Computed values

Crystal & Space group & Theory & Remark & Result & experiment \\
\hline
BaZnAsI & R$\bar{3}$m, #166 & PET-OMat-S+D3(BJ) (machine-learned potential) & - & elastic constant C$_{44}$ 9.34 GPa; Poisson's ratio (Voigt–Reuss–Hill average) 0.275 & - \\
Ca2LuS3 & P-3m1 & PET-OMat-S (machine-learned potential) & - & elastic constant C$_{44}$ 55.88 GPa; Poisson's ratio (Voigt–Reuss–Hill average) 0.223; polycrystalline longitudinal elastic wave velocity v$_{l}$ 5.308 km s⁻¹; speed of sound (shear waves, polycrystal) 3.170 km s⁻¹; elastic-constant Debye temperature T$_{D}$ 374.1 K & - \\
intermetallic V$_{4}$W & R$\bar{3}$m, #166 & PET-MAD-S 1.6 (machine-learned potential) & - & elastic constant C$_{44}$ 50.19 GPa; Poisson's ratio (Voigt–Reuss–Hill average) 0.378; polycrystalline longitudinal elastic wave velocity v$_{l}$ 4.769 km s⁻¹; speed of sound (shear waves, polycrystal) 2.112 km s⁻¹; elastic-constant Debye temperature T$_{D}$ 293.9 K & - \\
zircon-type yttrium orthovanadate & - & PET-OMAD-S (machine-learned potential) & - & elastic constant C$_{44}$ 43.21 GPa; Poisson's ratio (Voigt–Reuss–Hill average) 0.335; polycrystalline longitudinal elastic wave velocity v$_{l}$ 6.814 km s⁻¹; speed of sound (shear waves, polycrystal) 3.396 km s⁻¹; elastic-constant Debye temperature T$_{D}$ 480.9 K & C44 = 48.2 GPa (zircon, 300 K, ultrasonic); YVO4 (I41/amd): Poisson's ratio = 0.33 (single crystal, Nd-doped) \\
HgZn$_{3}$Se$_{2}$Te$_{2}$ & P3m1, #156 & N12 & - & elastic constant C$_{44}$ 17.82 GPa; Poisson's ratio (Voigt–Reuss–Hill average) 0.313; polycrystalline longitudinal elastic wave velocity v$_{l}$ 3.490 km s⁻¹; speed of sound (shear waves, polycrystal) 1.820 km s⁻¹; elastic-constant Debye temperature T$_{D}$ 202.0 K & - \\
zirconium tungsten nitride Zr$_{2}$W$_{3}$N$_{5}$ & P$\bar{6}$m2, #187 & PET-MAD-S 1.6 (machine-learned potential) & - & elastic constant C$_{44}$ 134.9 GPa; Poisson's ratio (Voigt–Reuss–Hill average) 0.255; polycrystalline longitudinal elastic wave velocity v$_{l}$ 6.124 km s⁻¹; speed of sound (shear waves, polycrystal) 3.514 km s⁻¹; elastic-constant Debye temperature T$_{D}$ 523.4 K & - \\
In2Al3As3Sb2 & R3m & PET-OMat-S (machine-learned potential) & - & elastic constant C$_{44}$ 23.73 GPa; Poisson's ratio (Voigt–Reuss–Hill average) 0.283; H$_{V}$ (empirical estimate) 3.703 GPa; polycrystalline longitudinal elastic wave velocity v$_{l}$ 4.213 km s⁻¹; speed of sound (shear waves, polycrystal) 2.319 km s⁻¹; elastic-constant Debye temperature T$_{D}$ 252.3 K & - \\
Sn6SSe4Te & P3m1 & GGA-PBEsol & - & elastic constant C$_{44}$ 50.12 GPa; Poisson's ratio (Voigt–Reuss–Hill average) 0.261; polycrystalline longitudinal elastic wave velocity v$_{l}$ 3.950 km s⁻¹; speed of sound (shear waves, polycrystal) 2.245 km s⁻¹; elastic-constant Debye temperature T$_{D}$ 249.1 K & - \\
BaPdAgGa & R3m & PET-OMat-S (machine-learned potential) & - & elastic constant C$_{44}$ 12.90 GPa; Poisson's ratio (Voigt–Reuss–Hill average) 0.349; polycrystalline longitudinal elastic wave velocity v$_{l}$ 3.189 km s⁻¹; speed of sound (shear waves, polycrystal) 1.537 km s⁻¹; elastic-constant Debye temperature T$_{D}$ 174.0 K & - \\
intermetallic Mn$_{2}$RhIn & F$\bar{4}$3m, #216 & HSE & not the ground state & elastic constant C$_{44}$ 90.21 GPa; maximum local spin moment 4.307 μ_B; Poisson's ratio (Voigt–Reuss–Hill average) 0.357 & - \\
Ni5Al2 & R-3m & EAM (force field) & - & elastic constant C$_{44}$ 32.54 GPa; Poisson's ratio (Voigt–Reuss–Hill average) 0.362; polycrystalline longitudinal elastic wave velocity v$_{l}$ 5.006 km s⁻¹; speed of sound (shear waves, polycrystal) 2.328 km s⁻¹; elastic-constant Debye temperature T$_{D}$ 336.9 K & - \\
Fe2Co2Al & R-3m & EAM (force field) & - & elastic constant C$_{44}$ 59.12 GPa; Poisson's ratio (Voigt–Reuss–Hill average) 0.307; polycrystalline longitudinal elastic wave velocity v$_{l}$ 5.850 km s⁻¹; speed of sound (shear waves, polycrystal) 3.090 km s⁻¹; elastic-constant Debye temperature T$_{D}$ 448.2 K & - \\
CmNi$_{2}$ & Fd$\bar{3}$m, #227 & r²SCAN & not the ground state & elastic constant C$_{44}$ 54.63 GPa; maximum local spin moment 6.724 μ_B; Poisson's ratio (Voigt–Reuss–Hill average) 0.338; polycrystalline longitudinal elastic wave velocity v$_{l}$ 3.796 km s⁻¹; speed of sound (shear waves, polycrystal) 1.878 km s⁻¹; elastic-constant Debye temperature T$_{D}$ 253.2 K & - \\
strontium hafnium copper arsenide SrHfCuAs$_{2}$ & I$\bar{4}$m2, #119 & PET-OMat-S (machine-learned potential) & - & elastic constant C$_{44}$ 14.93 GPa; Poisson's ratio (Voigt–Reuss–Hill average) 0.322; polycrystalline longitudinal elastic wave velocity v$_{l}$ 3.554 km s⁻¹; speed of sound (shear waves, polycrystal) 1.823 km s⁻¹; elastic-constant Debye temperature T$_{D}$ 215.1 K & - \\
LaYCu2S4 & P-3m1 & GGA-PBEsol & - & elastic constant C$_{44}$ -1.45 GPa & - \\
intermetallic Ta$_{4}$Mo & R$\bar{3}$m, #166 & SevenNet-l3i5 (machine-learned potential) & - & elastic constant C$_{44}$ 30.52 GPa; Poisson's ratio (Voigt–Reuss–Hill average) 0.434; polycrystalline longitudinal elastic wave velocity v$_{l}$ 4.011 km s⁻¹; speed of sound (shear waves, polycrystal) 1.365 km s⁻¹; elastic-constant Debye temperature T$_{D}$ 177.2 K & - \\
intermetallic Y$_{2}$Zr$_{2}$Ag & I4/mmm, #139 & SevenNet-0 (machine-learned potential) & doubtful: it relaxed to a cell whose proportions differ from the given one's by over 8% & elastic constant C$_{44}$ 14.29 GPa; Poisson's ratio (Voigt–Reuss–Hill average) 0.422; polycrystalline longitudinal elastic wave velocity v$_{l}$ 3.313 km s⁻¹; speed of sound (shear waves, polycrystal) 1.219 km s⁻¹; elastic-constant Debye temperature T$_{D}$ 139.4 K & - \\
zirconium niobium aluminum carbide ZrNbAlC & P6$_{3}$mc, #186 & MACE-MPA-0 (machine-learned potential) & - & elastic constant C$_{44}$ 91.02 GPa; Poisson's ratio (Voigt–Reuss–Hill average) 0.257; polycrystalline longitudinal elastic wave velocity v$_{l}$ 6.598 km s⁻¹; speed of sound (shear waves, polycrystal) 3.773 km s⁻¹; elastic-constant Debye temperature T$_{D}$ 495.8 K & - \\
hafnium zirconium bromide HfZr$_{3}$Br$_{8}$ & R3m, #160 & SevenNet-0+D3(BJ) (machine-learned potential) & - & elastic constant C$_{44}$ 1.94 GPa; Poisson's ratio (Voigt–Reuss–Hill average) 0.342 & - \\
Ba$_{2}$Ca$_{2}$P$_{2}$O & I4/mmm, #139 & PET-OMAD-S (machine-learned potential) & - & elastic constant C$_{44}$ 20.92 GPa; Poisson's ratio (Voigt–Reuss–Hill average) 0.241; polycrystalline longitudinal elastic wave velocity v$_{l}$ 4.704 km s⁻¹; speed of sound (shear waves, polycrystal) 2.747 km s⁻¹; elastic-constant Debye temperature T$_{D}$ 310.5 K & - \\
Pb2AlNbO6 & I4/m & HSE & - & elastic constant C$_{44}$ 117.5 GPa; Poisson's ratio (Voigt–Reuss–Hill average) 0.278; polycrystalline longitudinal elastic wave velocity v$_{l}$ 6.061 km s⁻¹; speed of sound (shear waves, polycrystal) 3.360 km s⁻¹; elastic-constant Debye temperature T$_{D}$ 486.8 K & - \\
yttrium rhenium gallium carbide YRe$_{2}$Ga$_{2}$C & P4/mmm, #123 & MACE-MPA-0 (machine-learned potential) & - & elastic constant C$_{44}$ 59.47 GPa; Poisson's ratio (Voigt–Reuss–Hill average) 0.328; polycrystalline longitudinal elastic wave velocity v$_{l}$ 5.049 km s⁻¹; speed of sound (shear waves, polycrystal) 2.555 km s⁻¹; elastic-constant Debye temperature T$_{D}$ 342.5 K & - \\
NbRhGe & F-43m & LDA & - & elastic constant C$_{44}$ 95.05 GPa; Poisson's ratio (Voigt–Reuss–Hill average) 0.331; polycrystalline longitudinal elastic wave velocity v$_{l}$ 5.875 km s⁻¹; speed of sound (shear waves, polycrystal) 2.952 km s⁻¹; elastic-constant Debye temperature T$_{D}$ 384.6 K & - \\
SrMg7O8 & P3m1 & MACE-MPA-0+D3(BJ) (machine-learned potential) & - & elastic constant C$_{44}$ 40.69 GPa; Poisson's ratio (Voigt–Reuss–Hill average) 0.353; polycrystalline longitudinal elastic wave velocity v$_{l}$ 7.021 km s⁻¹; speed of sound (shear waves, polycrystal) 3.346 km s⁻¹; elastic-constant Debye temperature T$_{D}$ 477.7 K & - \\
intermetallic SrRh$_{3}$Zn$_{2}$ & P6/mmm, #191 & SevenNet-0 (machine-learned potential) & - & elastic constant C$_{44}$ 43.33 GPa; Poisson's ratio (Voigt–Reuss–Hill average) 0.336; polycrystalline longitudinal elastic wave velocity v$_{l}$ 4.632 km s⁻¹; speed of sound (shear waves, polycrystal) 2.304 km s⁻¹; elastic-constant Debye temperature T$_{D}$ 292.6 K & - \\
Al$_{2}$BP$_{2}$As & P3m1, #156 & PET-MAD-S 1.6+D3(BJ) (machine-learned potential) & - & elastic constant C$_{44}$ 54.40 GPa; Poisson's ratio (Voigt–Reuss–Hill average) 0.236; H$_{V}$ (empirical estimate) 9.184 GPa; polycrystalline longitudinal elastic wave velocity v$_{l}$ 7.550 km s⁻¹; speed of sound (shear waves, polycrystal) 4.440 km s⁻¹; elastic-constant Debye temperature T$_{D}$ 558.1 K & - \\
rubidium sodium phosphide Rb$_{2}$NaP & P6$_{3}$/mmc, #194 & PET-OMAD-S (machine-learned potential) & - & elastic constant C$_{44}$ 9.97 GPa; Poisson's ratio (Voigt–Reuss–Hill average) 0.257; polycrystalline longitudinal elastic wave velocity v$_{l}$ 3.099 km s⁻¹; speed of sound (shear waves, polycrystal) 1.772 km s⁻¹; elastic-constant Debye temperature T$_{D}$ 182.6 K & - \\
sodium copper vanadium selenide NaCu$_{2}$VSe$_{4}$ & P$\bar{4}$2m, #111 & PET-MAD-S 1.6 (machine-learned potential) & - & elastic constant C$_{44}$ 1.26 GPa; Poisson's ratio (Voigt–Reuss–Hill average) 0.359 & - \\
rhodium nickel antimonide Rh$_{2}$NiSb & I4/mmm, #139 & SevenNet-l3i5 (machine-learned potential) & - & elastic constant C$_{44}$ 61.06 GPa; Poisson's ratio (Voigt–Reuss–Hill average) 0.392; polycrystalline longitudinal elastic wave velocity v$_{l}$ 4.878 km s⁻¹; speed of sound (shear waves, polycrystal) 2.056 km s⁻¹; elastic-constant Debye temperature T$_{D}$ 281.3 K & - \\
CoPdNi4 & F-43m & r²SCAN & - & elastic constant C$_{44}$ 79.87 GPa; maximum local spin moment 2.256 μ_B; Poisson's ratio (Voigt–Reuss–Hill average) 0.301; polycrystalline longitudinal elastic wave velocity v$_{l}$ 4.846 km s⁻¹; speed of sound (shear waves, polycrystal) 2.587 km s⁻¹; elastic-constant Debye temperature T$_{D}$ 379.4 K & - \\
CaZnSi$_{2}$N$_{4}$ & I$\bar{4}$, #82 & PET-MAD-S 1.6 (machine-learned potential) & - & elastic constant C$_{44}$ 135.4 GPa; Poisson's ratio (Voigt–Reuss–Hill average) 0.280; polycrystalline longitudinal elastic wave velocity v$_{l}$ 8.310 km s⁻¹; speed of sound (shear waves, polycrystal) 4.593 km s⁻¹; elastic-constant Debye temperature T$_{D}$ 680.0 K & - \\
intermetallic Nb$_{4}$Ta$_{3}$Mo$_{2}$ & P$\bar{3}$m1, #164 & PET-OMAD-S (machine-learned potential) & - & elastic constant C$_{44}$ 42.19 GPa; Poisson's ratio (Voigt–Reuss–Hill average) 0.402; polycrystalline longitudinal elastic wave velocity v$_{l}$ 4.357 km s⁻¹; speed of sound (shear waves, polycrystal) 1.766 km s⁻¹; elastic-constant Debye temperature T$_{D}$ 231.6 K & - \\